First-principles data

Formula  Space group  Case  Method  Remark  Result  measured
cubic Co3Ga  Pm-3m  -1% (001) biaxial strain  OFR2  -  density of states within about 0.2 eV of the Fermi energy 0.959 states/eV per atom; mean Fermi velocity ⟨v_F⟩ 2.165 10⁵ m/s; near-E_F spin polarization -80.47 %; maximum local spin moment 1.429 μB; E_strain 0.925 meV per atom; average in-plane stress (tensile positive) -1.204 GPa  -
Hf4Ir3Au  Pm  -  LDA  doubtful: it includes the strain energy of another functional's geometry  formation energy from the elements -0.85 eV atom⁻¹  -
NbN  Fm-3m  -  PBEsol  -  volume per atom 10.5 Å³ per atom  volume 10.50 Å³/atom (diffraction)
C40 TaSi2  -  uniaxial strain ε = +1% along [11-20]  MACE-MPA-0 (machine-learned potential)  -  E_strain 1.818 meV per atom; axial stress under uniaxial loading (tensile positive) 4.006 GPa  -